{"compound": "Pd₂Ti₃W", "space_group": "Cmmm", "system": "under 4.5 GPa", "method": "HSE", "DOS near E_F (about ±0.2 eV) [states/eV per atom]": 0.706}
{"compound": "AlZn", "space_group": "Cm", "method": "r²SCAN", "⟨d_NN⟩ (Zn site, 12-fold coordination) [angstrom]": 2.782}
{"compound": "chalcopyrite CuInSe2", "space_group": "I-42d", "lab value": "band gap 1.0 eV (chalcopyrite, direct)", "method": "HSE", "calculated band gap E_g [eV]": 0.8}
{"compound": "LaNPtSi", "space_group": "P4/nmm", "method": "HSE", "enthalpy of formation [eV per atom]": -1.3}
{"compound": "Ti3MoRh2", "space_group": "P4/mmm", "method": "r²SCAN+rVV10", "atomic volume [Å3/atom]": 15}
{"compound": "lithium fluoride (LiF)", "system": "(110) plane strained biaxially by +1.6%, remaining dimensions unchanged", "lab value": "unstrained LiF (Fm-3m): band gap 13.6 eV (direct, at zone centre)", "method": "HSE", "calculated E_g (direct) [eV]": 11.14}
{"compound": "As₂BaHfO₈", "space_group": "C2/m", "method": "HISS", "calculated band gap E_g [eV]": 7.1}
{"compound": "B2 cobalt monosilicide", "method": "DFT-LDA", "DOS near E_F (about ±0.2 eV) [states/eV per atom]": 1.022, "average Fermi velocity [10⁵ m/s]": 2.547, "DOS spin polarization near E_F [%]": -23.22, "maximum spin magnetic moment on a single atom [μ_B]": 0.169}
{"compound": "ScTiAu4Al2", "space_group": "P4/mmm", "method": "HSE", "calculated band gap E_g [eV]": 0.0}
{"compound": "LaMgNO", "space_group": "P4/mmm", "method": "LAK", "calculated E_g (direct) [eV]": 1.145}
{"compound": "S₂SeZn₃", "space_group": "P3m1", "system": "+1.5% (0001) biaxial strain", "method": "GGA-PBEsol", "lowest optical phonon frequency at Γ (imaginary shown as negative) [cm⁻¹]": 58.33, "directionally averaged lattice thermal conductivity κ_L at room temperature [W m⁻¹ K⁻¹]": 15.90, "κ_L (⊥ c, 300 K) [W m⁻¹ K⁻¹]": 16.85, "lattice thermal conductivity parallel to c (300 K) [W m⁻¹ K⁻¹]": 14.01, "Tr(κ_L)/3 at room temperature with zero isotopic mass variance [W m⁻¹ K⁻¹]": 16.65}
{"compound": "CCr₂Sn", "space_group": "P6₃/mmc", "method": "MS1", "DOS near E_F (about ±0.2 eV) [states/eV per atom]": 0.488, "DOS spin polarization near E_F [%]": 7.33, "maximum spin magnetic moment on a single atom [μ_B]": 1.407}
{"compound": "calcium magnesium nitride (CaMg₂N₂)", "space_group": "P3̄m1", "lab value": "band gap 3.2 eV (trigonal P-3m1, powder, 300 K, diffuse reflectance)", "method": "GLLB-SC", "calculated band gap E_g [eV]": 4.2}
{"compound": "gallium antimonide (GaSb)", "system": "+0.8% (111) biaxial strain", "lab value": "unstrained GaSb (F-43m): thermal conductivity 36 W/(m K) (300 K, handbook value), thermal conductivity 32 W/(m K); unstrained GaSb (zincblende, F-43m): thermal conductivity 0.33 W/(cm K)", "method": "r²SCAN", "lowest optical phonon frequency at Γ (imaginary shown as negative) [cm⁻¹]": 218.8, "directionally averaged lattice thermal conductivity κ_L at room temperature [W m⁻¹ K⁻¹]": 34.53, "κ_L (⊥ c, 300 K) [W m⁻¹ K⁻¹]": 33.82, "lattice thermal conductivity parallel to c (300 K) [W m⁻¹ K⁻¹]": 35.95, "Tr(κ_L)/3 at room temperature with zero isotopic mass variance [W m⁻¹ K⁻¹]": 35.38}
{"compound": "B₄HfZr", "space_group": "Immm", "method": "r²SCAN+D3(BJ)-ATM+SOC", "calculated band gap E_g [eV]": 0.0}
{"compound": "I₅In₄Rb", "space_group": "I4/m", "system": "+2.25% (001) biaxial strain", "method": "PBE0+SOC", "calculated band gap E_g [eV]": 3.1}
{"compound": "MgS₃Se₂Zn₄", "space_group": "R3m", "system": "uniaxial ε_[11̄00] = +3.6%, ε_⊥ = 0", "method": "GW (G0W0 from r²SCAN)", "calculated E_g (direct) [eV]": 2.807}
{"compound": "AlAu₆Zr", "space_group": "P4/mmm", "method": "MACE-MPA-0 (machine-learned potential)", "remark": "without LO-TO splitting", "highest-frequency Γ mode without LO–TO splitting [cm⁻¹]": 175}
{"compound": "Ag₂CaS₄Si", "space_group": "I222", "method": "HSE", "enthalpy of formation [eV per atom]": -0.9}
{"compound": "KMg₂RbSb₂", "space_group": "P4mm", "method": "r²SCAN", "calculated density [g/cc]": 3.477, "nearest-neighbor distance averaged over all atoms [angstrom]": 3.176, "unit-cell parameter a [angstrom]": 4.854, "lattice parameter c [angstrom]": 8.446, "⟨d_NN⟩ (Sb site, 4-fold coordination) [angstrom]": 2.925}
{"compound": "Br₄K₂NaRb", "space_group": "P2/m", "system": "+3% (001) biaxial strain", "method": "r²SCAN", "static k value": 8}
{"compound": "Br₅Rb₂STa", "space_group": "I4mm", "method": "GGA-PBEsol", "remark": "doubtful", "conduction-band effective mass [m₀]": 1.08}
{"compound": "Si₂TaW", "space_group": "Pm", "system": "in the TaWAl₂ lattice", "method": "HSE", "calculated band gap E_g [eV]": 0.0}
{"compound": "CaS₄Sr₃", "space_group": "P4/mmm", "system": "+3% (100) biaxial strain", "method": "CHGNet 0.3.0 (machine-learned potential)", "strain energy E_s [meV per atom]": 9.141, "average in-plane normal stress (+ tensile, − compressive) [GPa]": 1.808}